Crystal & Space group & System & Method & Remark & Result & measured \\
\hline
TaN & P6̄, no. 174 & - & r2SCAN meta-GGA & - & bulk modulus 342 GPa & TaN (P-6m2): bulk modulus = 351 GPa (powder, in situ high-pressure X-ray diffraction) \\
GdInO₂ & Pmmn, no. 59 & - & r2SCAN meta-GGA & - & magnetic moment 0.0 μ_B/atom & - \\
Sn₂(PO₄)F & P2₁/c, no. 14 & - & r2SCAN+rVV10 & - & E_form -2.1 eV per atom & - \\
Fe₆CoRu₂Rh₂Ga & P2/m, no. 10 & - & r2SCAN meta-GGA & - & highest magnetic moment on any atom 3.22 μ_B; saturation magnetisation μ_0M_s 1.77 T; magnitude of the spin polarisation of the Fermi-level density of states 38 %; energetic preference for ferromagnetism over the lowest-lying alternative ordering 65.6 meV per magnetic atom & - \\
Pd₈Sb & I4/mmm, no. 139 & - & r2SCAN+DMFT at 600 K with a fixed double counting & - & magnetic-ion character at the poorer band edge in DMFT, set to 0 if gapless or if a wide band determines the gap 0.00 % & - \\
Ru2VO4F2 & Cmmm & - & r2SCAN+U & the magnetic order is undecided & highest magnetic moment on any atom 1.58 μ_B; saturation magnetisation μ_0M_s 0.00 T; magnitude of the spin polarisation of the Fermi-level density of states 0.00 %; energetic preference for ferromagnetism over the lowest-lying alternative ordering -3 meV per magnetic atom & - \\
Bi2Cu2O5 & Pcc2 & - & r2SCAN+rVV10 & - & E_form -1.1 eV per atom & - \\
Ni₆MnFe₂Si₃O₁₆ & R3m, no. 160 & - & r2SCAN meta-GGA & - & density 5.27 g/cc; formation energy with respect to competing phases 30 meV atom⁻¹; cohesion energy 5.47 eV per atom & - \\
Mo₂SiO₅ & P6̄2m, no. 189 & - & r2SCAN meta-GGA & - & E_form -2.2 eV per atom & - \\
Rb₂KP(111) slab & F4̄3m, no. 216 & - & r2SCAN meta-GGA & may be polar & surface energy per unit area 0.3 J m-2 & - \\
HfAl3Si & Cmcm & - & r2SCAN meta-GGA & - & magnetic moment 0.0 μ_B/atom & - \\
Ag₃Ge₅P₆ & I4̄3m, no. 217 & - & r2SCAN meta-GGA & - & shear modulus of elasticity 41 GPa; elastic modulus 103 GPa & - \\
AgAlF₅ & C2/c, no. 15 & - & r2SCAN meta-GGA & the magnetic order is undecided & highest magnetic moment on any atom 0.62 μ_B; saturation magnetisation μ_0M_s 0.13 T; energetic preference for ferromagnetism over the lowest-lying alternative ordering -7 meV per magnetic atom & - \\
FeZrO₄ & P1, no. 1 & - & r2SCAN+U & - & volume 12 Å³ per atom & - \\
MoMn(100) slab & Fd3̄m, no. 227 & - & r2SCAN meta-GGA & - & WF 3.7 eV & - \\
BaNiAlSi₂ & R3̄m, no. 166 & - & r2SCAN meta-GGA & - & E_form -0.5 eV per atom & - \\
Nd₂PdPb & I4/mcm, no. 140 & - & r2SCAN meta-GGA & - & volume 28 Å³ per atom & - \\
LaMoN3 & R3c & (11-26) surface & r2SCAN meta-GGA & may be polar & surface energy per unit area 1.4 J m-2 & - \\
Ag₂PtMoTe₆ & P3, no. 143 & - & r2SCAN+rVV10 & - & magnetic moment 0.0 μ_B/atom & - \\
MoMn₃As₃ & P1̄, no. 2 & - & r2SCAN+rVV10 & - & E_form -0.4 eV per atom & - \\
ZrMn₂Be₃ & P6/mmm, no. 191 & double counting: fixed, bands: r2scan, kelvin: 600 & r2SCAN+DMFT at 600 K with a fixed double counting, paramagnetic & - & DMFT gap in the paramagnetic phase 0.0 eV; largest PM-state long-lived site magnetic moment along one axis calculated with DMFT 1.15 μ_B; largest equal-time local moment ⟨m_z²⟩^(1/2) from dynamical mean-field theory (DMFT) 2.27 μ_B & - \\
NiB₈ & P1̄, no. 2 & - & r2SCAN meta-GGA & - & E_form 0.0 eV per atom & - \\
NaLa2RuO6 & P21/c & - & r2SCAN meta-GGA & - & volume 13 Å³ per atom & volume = 13.24 Å³/atom (diffraction) \\
Zr4TaNbN6 & Pm & - & r2SCAN meta-GGA & - & formation energy with respect to competing phases 53 meV atom⁻¹; DOS at the Fermi level 0.07 per eV per atom & - \\